Calculated properties

When Ag2YSi2 [I4/mmm] is calculated with BLYP, the mean density of states in a window of roughly ±0.2 eV centred on EF is 0.233 states/eV per atom. When AlScGa2O6 [C2/m] is calculated with r2SCAN, the reciprocal of the direction-averaged inverse hole effective mass is 1.197 m_e. Experiment gives unstrained TiRu (Pm-3m) a volume of 14.42 Å³/atom (diffraction). We ran MACE-MPA-0 (machine-learned potential) on B2 TiRu [Pm-3m] (+0.75% uniaxial strain along [111]) and found that its atomic volume is 14.6 A^3/atom. When In5BP4Sb2 [Pm] is calculated with PET-OMAD-S (machine-learned potential), the bulk modulus is 62 GPa. We ran RS-DDH on In2Mg2O5 [P63/mmc] and found that its calculated direct band gap is 3.855 eV and its median of the energy distribution of optical transitions is 10.77 eV. When MgNiAs [F-43m] is calculated with PBEsol, the bulk modulus is 102 GPa. When Sn4Ge4SeSTe6 [Pm] (+1% biaxial strain in the (001) plane) is calculated with HSE06, the calculated direct band gap is 0.671 eV, the E_strain is 1.313 meV atom⁻¹ and the average in-plane stress (σxx + σyy)/2 (tensile > 0) is 0.755 GPa. When MgCu2SiSe4 [Pmn21] (+4.5% biaxial strain in the (010) plane, other dimensions held) is calculated with r2SCAN, the E_strain is 38.01 meV atom⁻¹ and the average in-plane stress (σxx + σyy)/2 (tensile > 0) is 5.652 GPa.